Benchmark for LaPd2Al3 (P6/mmm)

Lattice constant a
- experiment: 5.508 Å (diffraction)
- calculated, PBEsol: 5.464 Å
- calculated, r2SCAN: 5.495 Å

Band gap
- experiment: 0 eV (a metal, no gap)
- calculated, vdW-DF-C09: 0.00 eV
- calculated, LDA: 0.00 eV
- calculated, PBE: 0.00 eV
- calculated, HSE12s: 0.00 eV
- calculated, rMS-RPBEl: 0.00 eV
- calculated, r2SCAN: 0.00 eV
- calculated, HSEsol: 0.00 eV
- calculated, r2SCAN+rVV10: 0.00 eV
- calculated, WC: 0.00 eV
- calculated, PBEsol: 0.00 eV
- calculated, HSE06: 0.00 eV
- calculated, LDA (VWN): 0.00 eV
- calculated, SCAN: 0.00 eV
- calculated, MS-PBEl: 0.00 eV

Volume
- experiment: 18.51 Å³/atom (diffraction)
- calculated, r2SCAN+rVV10: 18.42 Å³/atom
- calculated, LDA: 17.75 Å³/atom
- calculated, PBE: 18.9 Å³/atom
- calculated, PET-OMat-S (machine-learned potential): 18.78 Å³/atom
- calculated, MACE-MPA-0 (machine-learned potential): 19.03 Å³/atom
- calculated, r2SCAN: 18.58 Å³/atom
- calculated, HSE06: 18.58 Å³/atom
- calculated, rMS-RPBEl: 18.67 Å³/atom
- calculated, PBEsol: 18.21 Å³/atom
- calculated, PET-OMAD-S (machine-learned potential): 18.22 Å³/atom
- calculated, HSE12s: 18.57 Å³/atom

Superconducting temperature
- experiment: 0.8 K
- calculated, r2SCAN, by Allen and Dynes formula: 0.61 K
- calculated, r2SCAN: 0.53 K
- calculated, anisotropic Eliashberg theory in r2SCAN: 0.8 K
- calculated, r2SCAN, by McMillan's formula: 0.6 K
- calculated, isotropic Eliashberg theory in r2SCAN: 0.5 K

Lattice constant c
- experiment: 4.227 Å (diffraction)
- calculated, PBEsol: 4.217 Å
- calculated, r2SCAN: 4.256 Å